formula  space group  system  experimental value  method  calculated band gap [eV]
BAs  P63/mmc  sheet, 5 layers  bulk BAs (cubic (zinc blende), F-43m): band gap = 1.82 eV (single crystal, 300 K, UV-visible absorption)  rev-vdW-DF2  0.0
ordered In0.5Ga0.5Se  P-3m1, trigonal  freestanding sheet, 4 layers  -  HSE06@PBE  1.3
K2HCl  R-3m, rhombohedral  -  -  HSE06  4.8
RuP  Pnma, orthorhombic  (100) slab, 5.5 Å film  -  PBEsol  0.0
TaNI  P3m1  -  -  PBEsol  0.0
2H-SnS2  P-3m1  sheet, 4 layers  SnS2 (P-3m1): band gap = 2.27 eV (monolayer)  PBE0@PBE  2.9
MgZr2O5  Cmcm, orthorhombic  (001) slab, 15.6 Å film  -  HSE06@PBE  5.3
Zr3TaC4  Pm-3m  -  -  r2SCAN+D3(BJ)-ATM  0.0